{"compound": "Rb2CuCl4", "space_group": "Cmce, orthorhombic", "method": "BLYP", "lattice constant a [Å]": 15.950, "lattice constant b [Å]": 7.577, "lattice constant c [Å]": 7.577, "measured": "a = 15.54 Å (295 K, neutron powder diffraction, on the paper's own axes)"}
{"compound": "NiCO3", "space_group": "R-3c", "method": "HSEsol", "lattice constant a [Å]": 4.557, "lattice constant c [Å]": 14.514, "measured": "a = 4.609, c = 14.737 Å (gaspeite)"}
{"compound": "BaMn2As2", "space_group": "I4/mmm", "method": "DFT (PBE)", "lattice constant a [Å]": 4.103, "lattice constant c [Å]": 13.316, "measured": "a = 4.169, c = 13.473 Å (tetragonal ThCr2Si2-type, single crystal, 293 K, single-crystal x-ray diffraction)"}
{"compound": "tetragonal Pt2Si", "method": "MS2", "lattice constant a [Å]": 3.926, "lattice constant c [Å]": 5.916, "measured": "a = 3.933, c = 5.91 Å (tetragonal)"}